{"formula": "Ga2B2N3As", "sg": "Pmm2", "xc": "rev-vdW-DF2", "electron band mass [mₑ]": 0.55}
{"formula": "NbTiMo2", "sg": "Fm-3m, #225", "case": "in the NbWMo2 lattice", "xc": "PBEsol", "avg. NN distance rNN [Å]": 2.742, "mean Ti-site bond distance (CN = 8) [Å]": 2.742}
{"formula": "Heusler Co2MnGa", "measured": "Debye temperature = 360 K (L21 full Heusler, single crystal, calorimetric, specific heat)", "xc": "CHGNet 0.3.0 (machine-learned potential)", "polycrystalline longitudinal sound velocity [km s⁻¹]": 5.372, "shear sound speed (polycrystalline) [km s⁻¹]": 2.280, "θD from elastic constants [K]": 338.1}
{"formula": "HfPtSi2", "sg": "Pmn21, #31", "xc": "PBE", "density of states N(E) averaged over approximately EF ± 0.2 eV [states/eV per atom]": 0.289}
{"formula": "Rb2InCuCl6", "sg": "Fm-3m", "case": "+1.2% biaxial strain in the (001) plane", "xc": "PBEsol", "remark": "doubtful: the gap is so narrow that the bands may be crossed or inverted", "computed minimum direct band gap [eV]": 0.209}
{"formula": "Sn2GeSi", "sg": "P3m1", "xc": "SevenNet-0 (machine-learned potential)", "bulk modulus [GPa]": 47}
{"formula": "Ba2BiTaO6", "sg": "P4/mmm, #123", "case": "at 3 gigapascals", "xc": "LDA", "density of states N(E) averaged over approximately EF ± 0.2 eV [states/eV per atom]": 0.087}
{"formula": "Y3ScCu4", "sg": "Im-3m, #229", "case": "(001)-plane biaxial strain: +3%", "xc": "r2SCAN", "remark": "doubtful: the k-mesh, or the interpolation on it, may be too coarse", "density of states N(E) averaged over approximately EF ± 0.2 eV [states/eV per atom]": 0.617}
{"formula": "CrMoO6", "case": "nanosheet", "xc": "PBE", "density of states N(E) averaged over approximately EF ± 0.2 eV [states/eV per atom]": 0.124}
{"formula": "GeSi7", "sg": "R3, #146", "case": "(0001)-plane biaxial strain: +0.8%", "xc": "GFN1-xTB (tight binding)", "density of states N(E) averaged over approximately EF ± 0.2 eV [states/eV per atom]": 0.104, "total energy per atom referenced to zero strain [meV atom⁻¹]": 0.994, "⟨σ∥⟩ (tension positive) [GPa]": 1.012}
{"formula": "SnSi2O6", "sg": "C222, #21", "xc": "rSCAN", "hole conductivity effective mass (directional harmonic mean) [mₑ]": 1.989}
{"formula": "Na4H3F", "sg": "P4/mmm", "case": "+1.5% shear strain between [110] and [001]", "xc": "SevenNet-l3i5 (machine-learned potential)", "remark": "without LO-TO splitting", "highest phonon wavenumber at q = 0 (without LO–TO splitting) [1/cm]": 940}